First-principles data

crystal  space group  system  observed  method  mean atomic volume [Å³ per atom]
ilmenite-type zinc metasilicate  R-3  -  ZnSiO3 (C2/c): volume 11.05 Å³/atom (diffraction)  SevenNet-0 (machine-learned potential)  9.4
C15 LaIr₂  -  -  volume 18.92 Å³/atom (diffraction)  PBEsol  18.6
hexagonal WReS₄  P-6m2  -  -  rev-vdW-DF2  17.8
Na2PtC2  P-3m1  -  -  PBE  18.8
trigonal ordered Mg₀.₅Zn₀.₅O  P3m1  -  -  r²SCAN  11.8
monoclinic SnGe₃HfSiN₈  Pm  -  -  PET-OMAD-S (machine-learned potential)  13.3
rhombohedral KBS₂ (potassium metathioborate)  R3m  -  KBS2 (R-3c): volume 24.41 Å³/atom (diffraction)  PET-OMat-S (machine-learned potential)  20.4
tetragonal BaFeCoAs₂  I-4m2  +1% (001) biaxial strain  -  PBE  20.0
Li2SnF6  P-31m  -  -  PBEsol  10.8
tetragonal ZrSiS (zirconium silicon sulfide)  P4/nmm  -2.4% (001) biaxial strain  unstrained ZrSiS (P4/nmm): volume 16.95 Å³/atom (diffraction)  PBEsol  16.1
Hf3ZrS8  Amm2  -  -  PBEsol  19.7
tetragonal RbN₂  I4/mmm  +0.75% (100) biaxial strain  -  r²SCAN  21.5
rhombohedral FeCr₃S₈  R-3  -  -  PBEsol  14.2
trigonal Al₇Ge₂Si₇  P3m1  -  -  PBEsol  22.0
epsilon-Cu3Sn  Pmmn  -  volume 14.05 Å³/atom (diffraction)  r²SCAN+D3(BJ)  13.7
monoclinic ordered Ta₀.₂₅Nb₀.₇₅As₀.₅Sb₀.₅  Cm  -  -  PBEsol  18.9
cubic CoRu₃Si₈  Pm-3m  -  -  PET-OMat-S (machine-learned potential)  14.7
MnPbO3  R-3c  at 2.5 GPa  -  PBEsol  11.1
Ge2N2O  Cmc21  +3% biaxial strain in the (001) plane  unstrained Ge2N2O (Cmc21): volume 13.68 Å³/atom (diffraction)  PBE  15.1
trigonal ordered Cd₀.₂₅Zn₀.₇₅O  P3m1  +1.5% (0001) biaxial strain  -  PBEsol  13.0
cubic NbTi  Pm-3m  -  -  SCAN  17.2
orthorhombic Ti₈CN₃  C222  at 4 gigapascals  -  PET-MAD-S 1.6 (machine-learned potential)  12.5
orthorhombic ordered Ga₀.₅Al₀.₅Sb  Pmc2₁  -  -  MACE-MPA-0 (machine-learned potential)  29.8
CoAgCu6  P4/mmm  -2% biaxial strain in the (001) plane  -  EAM (force field)  12.5
Hf4CN3  Cmmm  -0.75% uniaxial strain along [010]  -  PET-OMat-S (machine-learned potential)  11.8
orthorhombic ordered Ga₀.₂₅Al₀.₇₅Sb₀.₅As₀.₅  Amm2  -  -  PBE+D4  25.9
trigonal TiSn₃Se₈  P-3m1  uniaxially strained by +1% along [1-100]  -  MACE-MPA-0+D3(BJ) (machine-learned potential)  24.9
tetragonal platinum(II) sulfide  -  -1.5% (100) biaxial strain  unstrained PtS (P42/mmc): volume 18.36 Å³/atom (diffraction)  PBEsol  18.0
tetragonal Ba₂PbSnO₆  P4/mmm  uniaxially strained by +1.5% along [100]  -  PBEsol  15.1
tetragonal TiCoCuAl  P4mm  +0.8% (001) biaxial strain  -  PBEsol  12.8
monoclinic Ta₃VO₁₀  Pm  +1.6% (001) biaxial strain  -  r²SCAN  13.7
orthorhombic Ti₃VO₈  C222  uniaxially strained by -3% along [100]  -  PBEsol  11.2